crystal, symmetry, system, method, theoretical bandgap [eV], measured
ZnTe, -, -, GGA-PBE, 1.0, "band gap = 2.25 eV (sphalerite, at Γ)"
wurtzite BP, "P63mc, #186", biaxially strained by +0.8% in the (11-20) plane, GGA-PBEsol, 0.8, unstrained BP (F-43m): band gap = 2.0 eV (300 K)
B2 CaTl, -, -, LDA, 0.0, -
Cs3KF4, "Pm-3m, #221", -, PBE+D3(BJ), 5.1, -
MgZn2Se2Te, "P3m1, #156", at the lattice parameters of CdZn2Se2Te, mBJ, 2.0, -
MgAg2In, "Fm-3m, #225", -, vdW-DF-C09, 0.0, -
rutile ZnF2, P42/mnm, at 3 GPa, LDA, 3.4, ZnF2 (P42/mnm) at ambient pressure: band gap = 7.0 eV
Li2PdO2, "Immm, #71", "-2.25% strain along [010], no Poisson relaxation", PBE0@PBE, 3.8, -
9R Li, R-3m, +1.12% shear strain between [11-20] and [0001], r2SCAN+D4, 0.0, "unstrained Li (R-3m): band gap = 0 eV (a metal, no gap)"
GeSiC2, "P-6m2, #187", [11-20]–[0001] shear strain: +2.25%, HSE06@PBE, 2.1, -
rock-salt BaS, -, pressurized to 6 GPa, PBE0, 3.6, BaS (Fm-3m) at ambient pressure: band gap = 3.78 eV
brucite MgH2O2, -, +0.5% uniaxial strain parallel to [11-20], GW (G₀W₀@PBE), 7.4, -